DFT results

| Compound | Symmetry | Case | Theory | Calculated E$_{gap}$ [eV] | lab value |
|---|---|---|---|---|---|
| tetragonal Mg$_4$ZnO$_5$ | I4/m | - | LDA | 3.33 | - |
| C15 ZrCo$_2$ | Fd$\bar{3}$m | - | HSE06 | 0.00 | - |
| triclinic NaAg$_2$BiBr$_3$Cl$_3$ | P1 | - | evGW@r²SCAN | 4.82 | - |
| AgCuZnGeTe4 | I-4 | +1.5% biaxial strain in the (001) plane, other dimensions held | PBEsol | 0.00 | - |
| K2GaF5 | P4/mmm | - | r²SCANh | 7.82 | - |
| hexagonal Sc$_3$PdGa$_5$ | P$\bar{6}$2m | - | HSE06 | 0.00 | - |
| rhombohedral RbInC$_2$O$_6$ | R$\bar{3}$ | - | r²SCAN | 4.11 | - |
| N | C2/c | +1% uniaxial strain along [001] | HSE06+D3(BJ) | 9.57 | N2 (Pa-3): optical gap = 8.5 eV (film, 6 K, VUV absorption) |
| orthorhombic Cd$_5$Se$_3$Te$_2$ | Imm2 | - | M08-SO | 2.51 | CdSe0.6Te0.4 (hexagonal, P63mc): band gap = 1.55 eV (film, optical absorption) |
| orthorhombic TiVGe$_2$Si$_2$ | F222 | on the lattice of TiNbGe2Si2 | HSE06 | 0.00 | - |
| monoclinic K$_2$TlGaSe$_6$ | Cm | - | HISS | 1.04 | - |
| hexagonal Ti$_3$Ir$_2$NiZn$_3$ | P$\bar{6}$2m | - | HSE06 | 0.00 | - |